DFT results

HfZrMo2Si2 (Pmc21), -0.8% biaxial strain in the (001) plane / r2SCAN / cell parameter a: 3.477 Å / b-axis lattice constant: 8.130 Å / unit cell dimension c: 7.000 Å / mass per unit volume: 8.690 g/cm3 / mean nearest-neighbour distance: 2.580 Å / shortest Mo–neighbor distance in the first coordination shell: 2.499 Å
Sr2HfNbO6 (strontium hafnium niobium oxide) (P4/mmm), at 9 GPa / r2SCAN+D3(BJ)-ATM / mean atomic volume: 13 Å³ per atom
AgZn2GaO4 (P2/m), at 2 GPa / PBEsol / mean atomic volume: 11 Å³ per atom
matlockite-type BaFBr (P4/nmm) / r2SCAN / formation energy: -3.5 eV per atom
ordered In$_{0.75}$Ga$_{0.25}$N (P-43m, no. 215), under biaxial strain of +2.4% in the (110) plane / GFN1-xTB (tight binding) / E(ε) − E(0): 8.050 meV per atom / half-trace of the in-plane stress tensor (compression negative): 3.274 GPa
AgAl (R-3m, no. 166) / MACE-MPA-0 (machine-learned potential) / formation energy: 0.0 eV per atom
InAuO (Pma2, no. 28) / rev-vdW-DF2 / mean atomic volume: 20 Å³ per atom
Cd2SnZnO4 (Pmm2) / PBE+D3(BJ) / electron band mass: 0.70 mₑ
In4AsN3 (P-43m) / PBE / mass per unit volume: 6.304 g/cm3 / mean nearest-neighbour distance: 2.283 Å / cell parameter a: 5.334 Å / average nearest-neighbor distance at the 4-coordinate N site: 2.249 Å
FePO4 (Cmcm) / revTPSS (remark: doubtful: the average over energy may be far from the value at the Fermi level itself, and can even change the other way) / density of states within about 0.4 eV of the Fermi energy: 0.120 states/eV per atom / spin polarisation of the electronic states near the Fermi level: -14.06 %
CoPt$_3$Si$_8$ (Pmmm, no. 47) / r2SCAN+rVV10 / density of states within about 0.4 eV of the Fermi energy: 0.155 states/eV per atom
MgCdZnTe3 (P3m1), +0.5% biaxial strain in the (0001) plane / PBEsol / direction-averaged hole mass m$_h$ (harmonic mean): 0.210 mₑ
TaVO$_5$ (P2$_1$/m, no. 11), under an applied pressure of 4.5 GPa / r2SCAN / direction-averaged hole mass m$_h$ (harmonic mean): 2.425 mₑ
Mg2SSe (P-4m2) / PBE / mass per unit volume: 2.661 g/cm3 / mean nearest-neighbour distance: 2.507 Å / cell parameter a: 4.132 Å / unit cell dimension c: 5.835 Å / average nearest-neighbor distance at the 4-coordinate Mg site: 2.530 Å
SnO2, sheet / PBEsol / mean 2D Young's modulus: 125.8 N/m
ordered Sc$_{0.75}$Al$_{0.25}$N (P-43m, no. 215), under uniaxial strain of -0.75% in the [110] direction / GLLB-SC / theoretical E$_g$: 4.6 eV
BaPd2P2 (I4/mmm), started as I4/mmm / PBEsol / mass per unit volume: 7.475 g/cm3 / mean nearest-neighbour distance: 2.589 Å / cell parameter a: 4.322 Å / unit cell dimension c: 9.804 Å / shortest Pd–X distance (X any atom): 2.517 Å
ordered GeS$_{0.125}$Se$_{0.875}$ (Pm, no. 6), under uniaxial strain of +2.4% in the [010] direction / LDA / theoretical E$_g$: 0.6 eV
indium monosulfide, nanosheet, cell parameters taken from InSe / PBE0@PBE / EA: 3.1 eV
beta-Zn2V2O7 (C2/m) / PBE+U / theoretical direct band gap: 2.423 eV
ScGaO$_3$ (R32, no. 155) / SevenNet-l3i5 (machine-learned potential) / lowest optical phonon frequency at Γ (imaginary shown as negative): 155.5 1/cm
HfTa (P4/mmm) / PBEsol (remark: without LO-TO splitting) / top zone-centre optical mode: 99 1/cm
NbWMo$_2$Se$_8$ (Pmm2, no. 25), under biaxial strain of -0.8% in the (010) plane / PBE+D3(BJ) / E(ε) − E(0): 1.894 meV per atom / half-trace of the in-plane stress tensor (compression negative): -1.802 GPa
BaZnAsF (P4/nmm, no. 129) / r2SCAN / cell parameter a: 4.235 Å / unit cell dimension c: 9.558 Å / mass per unit volume: 5.747 g/cm3 / mean nearest-neighbour distance: 2.607 Å / shortest F–neighbor distance in the first coordination shell: 2.631 Å / distance from fluorine to the furthest atom in its first coordination sphere: 2.631 Å; vs experiment: a = 4.235, c = 9.543 Å (powder XRD)